formula & space group & case & method & result & experiment \\
\hline
Ge1 Se6 Sn2 & No. 12 & freestanding sheet, 3 ML & vdW-DF-cx & theoretical min. direct gap 0.250 eV & - \\
O9 Pb3 Ti2 Zr1 & No. 6 & - & HSE06 & theoretical widest band gap in the vicinity of the Fermi level 3.301 eV; theoretical occupied-unoccupied gap 3.301 eV & - \\
S4 Se2 Te1 Zn7 & No. 160 & Zn-site Ga (site 5 of 7), substituted fraction x = 1/21 & PET-OMat-S (machine-learned potential) & ΔE$_{sub}$ 0.92 eV & - \\
Pb3 S2 Se1(11$\bar{2}$0) slab & No. 164 & 8.4 Å thick & PBEsol & electron affinity (EA) 3.47 eV & - \\
Bi2 Ga1 O6 Sc1 & No. 146 & Bi-site Pb (site 1 of 2), substituted fraction x = 1/8 & PBE & net spin magnetization integrated over the cell 0.998 Bohr magnetons; largest local spin magnetic moment μ$_{spin}$ 0.177 Bohr magnetons & - \\
bcc barium & - & - & PBE & Hill-averaged Poisson ratio 0.186; isotropic aggregate V$_{P}$ 3.123 km s⁻¹; transverse elastic wave velocity in the polycrystal 1.939 km s⁻¹; Θ$_{D}$ (elastic) 165.7 K & Poisson's ratio = 0.28 (bcc, polycrystal, derived from measured elastic moduli), longitudinal speed of sound = 2.16 km/s, transverse speed of sound = 1.28 km/s, Debye temperature = 110 K (low temperature) \\
TaC & - & (110) film, about 10 Å thick, with Nb for the outermost Ta & PW91 & E$_{vac}$ − E$_{F}$ 3.90 eV & - \\
Ga1 In5 Pt3 & No. 119 & - & AM05 & theoretical bandgap energy 0.00 eV & - \\
GeSb2Te4 & R-3m & neutral Te vacancy (next to 3 Ge and 3 Te), 28-atom cell & r²SCAN & average outward displacement of the defect's nearest neighbors -0.011 angstrom; maximum host-atom displacement 0.249 angstrom & - \\
TiSe2 & - & Zr substituting for Ti in a sheet, 1 in 12 & PBE & ΔE$_{sub}$ -0.56 eV & - \\
NaCrSe2 & R-3m & (11-20) surface, 7.4 Å film & PBEsol & average nearest-neighbor distance 2.547 angstrom; film thickness t from the outermost nuclear positions 5.793 angstrom; minimum distance between any two atoms 2.393 angstrom & - \\
Mg2 N2 Sr1 & No. 164 & Mg-site Sb, 12.5% Sb substitution & HSE06 & theoretical widest band gap in the vicinity of the Fermi level 0.215 eV; theoretical occupied-unoccupied gap 0.000 eV & - \\
Co3 Ge1 Si2 Ti3 & No. 189 & - & optB86b-vdW & DOS within ~0.4 eV of E$_{F}$ 0.743 states/eV per atom & - \\
α-lithium gallate(11$\bar{2}$0) slab & - & 5.8 Å thick & HSE06@PBE & theoretical bandgap energy 4.18 eV & bulk LiGaO2 (orthorhombic, Pna21): band gap = 5.6 eV \\
Pt1 Se1 Te1 & No. 156 & freestanding sheet, 4 ML & r²SCAN & DOS within ~0.2 eV of E$_{F}$ 0.275 states/eV per atom & - \\
fcc silver(111) slab & - & 12.0 Å thick & MEAM (force field) & surface energy γ 0.83 J/m^2 & Ag (Fm-3m): mean surface energy = 1.14 J/m² (crystal-vapour) \\